Calculated properties

compound	symmetry	case	measured	theory	remark	result
IrMn3	P63/mmc, no. 194	(10-10)-oriented surface, 8.9 Å thick layer	-	GGA-PBEsol	doubtful	DOS within ~0.2 eV of EF 1.031 states/eV per atom
CoFe2	Fmmm, no. 69	(100)-oriented surface, 4.2 Å thick layer	-	GGA-PBEsol	doubtful	DOS within ~0.2 eV of EF 1.365 states/eV per atom
ZnO	-	(10-10)-oriented slab, ~8 Å thick, outermost O replaced by Se	-	GGA-PBEsol	doubtful	DOS within ~0.2 eV of EF 0.137 states/eV per atom
NbTiO4	I-4m2, no. 119	-	-	GGA-PBEsol	-	DOS within ~0.2 eV of EF 0.584 states/eV per atom; DOS spin polarization near EF 71.45 %; maximum atom-resolved spin moment 0.531 Bohr magnetons
PdNiGeSi	Pmc21	(010) surface, 11.8 Å film	-	LDA	-	DOS within ~0.2 eV of EF 0.419 states/eV per atom
HgCo2Ti	Fm-3m, no. 225	(110)-oriented surface, 8.6 Å thick layer	-	RPBE	-	DOS within ~0.2 eV of EF 0.988 states/eV per atom
β-FeB	Pnma	(010) surface, 8.8 Å film	-	RPBE	-	DOS within ~0.2 eV of EF 0.884 states/eV per atom; DOS spin polarization near EF -42.34 %; maximum atom-resolved spin moment 1.758 Bohr magnetons
NiCoMoSi3	R3m, no. 160	(11-20)-oriented surface, 7.5 Å thick layer	-	GGA-PBEsol	-	DOS within ~0.2 eV of EF 0.638 states/eV per atom
ReMo2S5Se	Cm, no. 8	-	-	PBE+D3(BJ)	-	DOS within ~0.2 eV of EF 0.503 states/eV per atom
HfCoGa	P-62m	(10-10) surface, 17.9 Å film	-	GGA-PBEsol	-	DOS within ~0.2 eV of EF 0.752 states/eV per atom
PtLaGe	I41md, no. 109	(110)-oriented surface, 6.1 Å thick layer	-	WC	-	DOS within ~0.2 eV of EF 0.716 states/eV per atom
beta-AlLi	Fd-3m, no. 227	(110)-oriented surface, 9.0 Å thick layer	-	r2SCAN+D3(BJ)	-	DOS within ~0.2 eV of EF 0.298 states/eV per atom
Pd	-	(001)-oriented slab, ~10 Å thick, outermost Pd replaced by Ir	-	GGA-PBEsol	-	DOS within ~0.2 eV of EF 1.650 states/eV per atom
Ru3Ga4	C2/m	(001) surface, 9.6 Å film	-	GGA-PBE	-	DOS within ~0.2 eV of EF 0.883 states/eV per atom
SnCuNiCo	P21/m, no. 11	(010)-oriented surface, 4.3 Å thick layer	-	GGA-PBE	-	DOS within ~0.2 eV of EF 1.001 states/eV per atom; DOS spin polarization near EF -38.95 %; maximum atom-resolved spin moment 1.626 Bohr magnetons
Nb2C	P-3m1, no. 164	-	-	GGA-PBE	-	DOS within ~0.2 eV of EF 0.459 states/eV per atom; average electron speed at the Fermi level 2.972 10⁵ m/s
Bi2Te3-type In2Te3	R-3m	sheet, 3 layers	-	PBE+D4	-	DOS within ~0.2 eV of EF 0.333 states/eV per atom
NbSiC2	R3m	(11-20) surface, 8.0 Å film	-	optB88-vdW	-	DOS within ~0.2 eV of EF 0.295 states/eV per atom
Fe3Co	Pmma	(100) surface, 7.9 Å film	-	GGA-PBEsol	-	DOS within ~0.2 eV of EF 0.814 states/eV per atom; maximum atom-resolved spin moment 2.737 Bohr magnetons
Mo2W3	Fmmm, no. 69	-	-	GGA-PBE	-	DOS within ~0.2 eV of EF 0.517 states/eV per atom
Ni2GeSi	P21, no. 4	-	-	GGA-PBE	-	DOS within ~0.2 eV of EF 0.358 states/eV per atom
Zn2C	P42/mnm, no. 136	-	-	optB86b-vdW	-	DOS within ~0.2 eV of EF 0.095 states/eV per atom
W2Ta	-	(001)-oriented slab, film thickness ~14 Å, {110}-oriented with respect to the parent cubic axes	-	rev-vdW-DF2	-	DOS within ~0.2 eV of EF 0.608 states/eV per atom
Sn3CGe2	P3m1, no. 156	-	-	GGA-PBE	doubtful	DOS within ~0.2 eV of EF 0.115 states/eV per atom
WGeSi	I4mm	-	-	GGA-PBE	-	DOS within ~0.2 eV of EF 0.176 states/eV per atom; average electron speed at the Fermi level 4.772 10⁵ m/s; arithmetic mean of the Voigt and Reuss shear moduli 154.5 GPa; isotropic Young's modulus in the Voigt–Reuss–Hill (VRH) scheme 366.2 GPa; elastic constant C11 357.7 GPa; elastic constant C12 123.0 GPa
SnLa3	Pm-3m, no. 221	-	-	GGA-PBE	-	DOS within ~0.2 eV of EF 1.372 states/eV per atom; average electron speed at the Fermi level 3.102 10⁵ m/s
tetrataenite (FeNi)	-	-	FeNi (alloy, Fm-3m): ordered moment = 2.6 μB (for Fe, neutron diffuse scattering)	GGA-PBEsol	-	DOS within ~0.2 eV of EF 0.636 states/eV per atom; average electron speed at the Fermi level 4.565 10⁵ m/s; DOS spin polarization near EF -31.70 %; maximum atom-resolved spin moment 2.533 Bohr magnetons
AlB2-type HfB2	P6/mmm	-	-	r²SCAN	-	DOS within ~0.2 eV of EF 0.097 states/eV per atom
Ga2CO	P3m1, no. 156	-	-	GGA-PBE	-	DOS within ~0.2 eV of EF 0.131 states/eV per atom; arithmetic mean of the Voigt and Reuss shear moduli 57.89 GPa; isotropic Young's modulus in the Voigt–Reuss–Hill (VRH) scheme 150.9 GPa; elastic constant C11 221.4 GPa; elastic constant C12 126.1 GPa; elastic constant C13 67.33 GPa
δ-WN	P-6m2	(11-20) surface, 10.0 Å film	-	optB86b-vdW	-	DOS within ~0.2 eV of EF 0.451 states/eV per atom
half-Heusler MnNiSb	F-43m, no. 216	-	ordered moment = 3.85 μB (for Mn, XMCD sum rules)	GGA-PBEsol	-	DOS within ~0.2 eV of EF 0.242 states/eV per atom; average electron speed at the Fermi level 8.143 10⁵ m/s; DOS spin polarization near EF 93.49 %; maximum atom-resolved spin moment 3.614 Bohr magnetons
WMoSi4	-	(100) film, about 8 Å thick ({001} on the underlying tetragonal axes), with As for the outermost Si	-	r²SCAN	-	DOS within ~0.2 eV of EF 0.710 states/eV per atom